HfZrO4, (001) film, about 8 Å thick ({101} on the underlying tetragonal axes), with Se for the outermost O by DFT-PBEsol => ionization potential (IP) 6.46 eV
trigonal Cd2SeTe in P3m1, #156, neutral selenium-on-tellurium antisite, 36-atom cell, chemical potentials of the pure elements by PW91 (remark: doubtful: it includes the strain energy of another functional's geometry) => E_form -0.52 eV
monoclinic CuNaO2 in C2/m, #12, (010) surface, 8.3 Å thick layer by HSEsol => calculated band gap Eg 1.44 eV
monoclinic Ag2Cl5Na3 in C2/m, #12, (100) surface, 11.5 Å thick layer by SevenNet-l3i5+D3(BJ) (machine-learned potential) => E_surf 0.59 J/m^2
Co, (111) film, about 8 Å thick, with Ag for the outermost Co by DFT-PBEsol => mean density of states in a window of roughly ±0.2 eV centred on EF 0.451 states/eV per atom, degree of spin polarisation around EF -34.26 %, maximum local spin moment 1.634 Bohr magnetons
GaS, antimony at the sulfur position in a sheet, 1/18 substitution by DFT (LDA) (remark: doubtful) => workfunction 5.82 eV
cubic Ge4SiSn3 in P-43m, #215, antimony at the tin position, 1/12 substitution by DFT-PBE (remark: doubtful) => mean density of states in a window of roughly ±0.4 eV centred on EF 0.142 states/eV per atom
rhombohedral GaSbSe2Te in R3m, #160, sheet, 2 monolayers by WC (remark: doubtful) => mean density of states in a window of roughly ±0.2 eV centred on EF 0.165 states/eV per atom
monoclinic Hf4IrSi8TiZr2 in Pm, #6 by PET-OMat-S (machine-learned potential) => B0 150 GPa
tetragonal As2Fe2K in I4/mmm, #139 by DFT-PBE => mean density of states in a window of roughly ±0.2 eV centred on EF 0.828 states/eV per atom, degree of spin polarisation around EF -64.73 %, maximum local spin moment 0.961 Bohr magnetons
rucklidgeite (Bi2PbTe4) in R-3m, #166, sheet, 2 monolayers by DFT-HSE06 => ionization potential (IP) 5.28 eV
orthorhombic GeSi in Pmma, #51, (100) surface, H-capped slab of thickness 15.8 Å by DFT-PBE => calculated Eg (direct) 0.982 eV
Na2PtH6 in Fm-3m, Pb substituting for Na, 1 in 8 by vdW-DF-C09 (remark: doubtful) => net spin magnetisation per cell 0.325 Bohr magnetons, maximum local spin moment 0.019 Bohr magnetons
trigonal Pb2SSe in P3m1, #156, (11-20) surface, 10.1 Å thick layer by DFT-PBEsol => mean nearest-neighbour (NN) spacing 2.757 angstrom, film thickness (nucleus to nucleus) 7.678 angstrom, shortest interatomic distance d_min 2.651 angstrom
rhombohedral Cd5S4Se in R3m, #160, (11-20) surface, 8.5 Å thick layer by HSE06@PBE => ionization potential (IP) 6.58 eV
orthorhombic CN4Si2 in Aea2, #41, (100) surface, 8.3 Å thick layer by PET-OMat-S (machine-learned potential) => E_surf 1.21 J/m^2
orthorhombic N6NbTa5 in Pmm2, #25 by DFT-r2SCAN => mean density of states in a window of roughly ±0.4 eV centred on EF 0.050 states/eV per atom
orthorhombic Al3GaN10Sc6 in Amm2, #38 by DFT-r2SCAN => calculated band gap Eg 0.73 eV
orthorhombic B4Fe2Mo in Immm, #71 by SevenNet-l3i5 (machine-learned potential) => average volume per atom 8.3 Å³/atom [experiment: volume = 8.47 Å³/atom (diffraction)]
InGaAlP3 in Imm2, neutral P vacancy (next to 2 Al and 2 Ga), 30-atom cell, from the pure elements by PET-OMat-S+D3(BJ) (machine-learned potential) => E_form 3.62 eV
GaAs in P63/mmc, (11-20) surface, 5.6 Å film by DFT-PBE => workfunction 5.07 eV [experiment: GaAs (F-43m): work function = 4.7 eV]
rhombohedral GeSe in R3m, #160, neutral selenium monovacancy, supercell size: 32 atoms, chemical potential limit: Se-rich by PET-OMAD-S (machine-learned potential) => E_form 2.04 eV
fcc Ag, (111) surface, 12.0 Å thick layer by RPBE+D3 => workfunction 4.28 eV [experiment: work function = 4.6 eV (single crystal, (111) face, UPS secondary electron cutoff)]
orthorhombic AlAs2In2Sb in Imm2, #44, (010) surface, 8.6 Å thick layer by MS2 => ionization potential (IP) 4.78 eV